rhombohedral LaScSbTe (R3m, #160) / MACE-MPA-0 (machine-learned potential) (remark: without LO-TO splitting) / highest zone-center phonon frequency 171 cm-1
monoclinic ordered Sn0.5Si0.125Ge0.375 (Cm, #8), +0.5% [001] uniaxial strain / DFT (PBEsol) (remark: without LO-TO splitting) / highest zone-center phonon frequency 350 cm-1
InAlN2 (R-3m), +2.4% biaxial strain in the (0001) plane / r2SCAN meta-GGA (remark: without LO-TO splitting) / highest zone-center phonon frequency 605 cm-1
rhombohedral ordered In0.75Ga0.25P0.25Sb0.75 (R3m, #160), at p = 0.5 GPa / r2SCAN meta-GGA (remark: without LO-TO splitting) / highest zone-center phonon frequency 305 cm-1
anatase hafnium oxide / DFT (PBEsol) (remark: without LO-TO splitting) / highest zone-center phonon frequency 646 cm-1; vs experiment: HfO2 (P21/c): highest zone-centre phonon = 773 cm⁻¹ (Raman scattering)
tetragonal Pd5SnGe (P4/mmm, #123) / MACE-MPA-0 (machine-learned potential) (remark: without LO-TO splitting) / highest zone-center phonon frequency 224 cm-1
Fr2CuAgO4 (Amm2) / DFT (PBEsol) (remark: without LO-TO splitting) / highest zone-center phonon frequency 622 cm-1
orthorhombic K3VS2Se2 (Cmm2, #35) / DFT (PBEsol) (remark: without LO-TO splitting) / highest zone-center phonon frequency 485 cm-1
tetragonal FrNa2AsS4 (I-42m, #121), (100) biaxial strain, ε∥ = +2.25%, ε⊥ = 0 / DFT (PBEsol) (remark: without LO-TO splitting) / highest zone-center phonon frequency 390 cm-1
tetragonal La2PtSe (P4/mmm, #123) / HSE06 hybrid DFT (remark: without LO-TO splitting) / highest zone-center phonon frequency 178 cm-1
CuGa3P2Se2 (P-4m2) / DFT (PBEsol) (remark: without LO-TO splitting) / highest zone-center phonon frequency 364 cm-1
tetragonal Nb7Cu (P4/mmm, #123) / HSE06 hybrid DFT (remark: without LO-TO splitting) / highest zone-center phonon frequency 241 cm-1
trigonal Y2ZrRh3 (P-3m1, #164) / DFT (PBEsol) (remark: without LO-TO splitting) / highest zone-center phonon frequency 190 cm-1
trigonal SnHgS2 (P3m1, #156) / MACE-MPA-0 (machine-learned potential) (remark: doubtful: it relaxed to a cell whose proportions differ from the given one's by over 8%; without LO-TO splitting) / highest zone-center phonon frequency 334 cm-1
triclinic TlHHfF6 (P1, #1) / HSE12 (remark: without LO-TO splitting) / highest zone-center phonon frequency 1872 cm-1
tetragonal AgCuAl3 (I4mm, #107) / HSE06 hybrid DFT (remark: without LO-TO splitting) / highest zone-center phonon frequency 240 cm-1
hexagonal TiPdGe (P-62m, #189) / rev-vdW-DF2 (remark: without LO-TO splitting) / highest zone-center phonon frequency 256 cm-1
β-lead(II) oxide, biaxial ε∥ = +1%, (100) plane / DFT-LDA (remark: without LO-TO splitting) / highest zone-center phonon frequency 425 cm-1
monoclinic KLiMg3O4 (Cm, #8) / HISS (remark: without LO-TO splitting) / highest zone-center phonon frequency 677 cm-1
monoclinic K2S2O5 (P21/m, #11), biaxial ε∥ = -1.5%, (001) plane / HSE06 hybrid DFT (remark: without LO-TO splitting) / highest zone-center phonon frequency 1223 cm-1
rhombohedral PdRuF6 (R-3, #148), (0001) biaxial strain, ε∥ = +1%, ε⊥ = 0 / DFT (PBEsol) (remark: without LO-TO splitting) / highest zone-center phonon frequency 551 cm-1
monoclinic CdBiO2Cl (P21/m, #11) / r2SCAN meta-GGA (remark: without LO-TO splitting) / highest zone-center phonon frequency 566 cm-1
monoclinic ordered In0.6Ga0.2Al0.2P (Cm, #8), at p = 2 GPa / DFT (PBEsol) (remark: without LO-TO splitting) / highest zone-center phonon frequency 435 cm-1
tetragonal Cr2Zn (I4/mmm, #139), lattice parameters set to Cr2Al values / r2SCAN meta-GGA (remark: without LO-TO splitting) / highest zone-center phonon frequency 308 cm-1
rhombohedral Pb3SnSTe3 (R3m, #160), +1% [0001] uniaxial strain / HSE06 hybrid DFT (remark: without LO-TO splitting) / highest zone-center phonon frequency 185 cm-1
rhombohedral ZnScAsSe (R3m, #160) / DFT (PBEsol) (remark: without LO-TO splitting) / highest zone-center phonon frequency 274 cm-1
Pb3CdSn2Te6 (Amm2) / r2SCAN meta-GGA (remark: without LO-TO splitting) / highest zone-center phonon frequency 115 cm-1
monoclinic ordered AuGaTe1.5Se0.5 (C2, #5) / N12 (remark: without LO-TO splitting) / highest zone-center phonon frequency 211 cm-1
tetragonal ordered PbS0.5Se0.5 (I41/amd, #141), at p = 1 GPa / DFT (PBEsol) (remark: without LO-TO splitting) / highest zone-center phonon frequency 184 cm-1
hexagonal Mg3PtGa3Ge2 (P-62m, #189) / PET-OMAD-S (machine-learned potential) (remark: without LO-TO splitting) / highest zone-center phonon frequency 231 cm-1
monoclinic ordered Ga0.5Al0.5BP2 (Pm, #6) / HSE06 hybrid DFT (remark: without LO-TO splitting) / highest zone-center phonon frequency 738 cm-1
CsKBr2 (R-3m), at 1 GPa / HSE06 hybrid DFT (remark: without LO-TO splitting) / highest zone-center phonon frequency 124 cm-1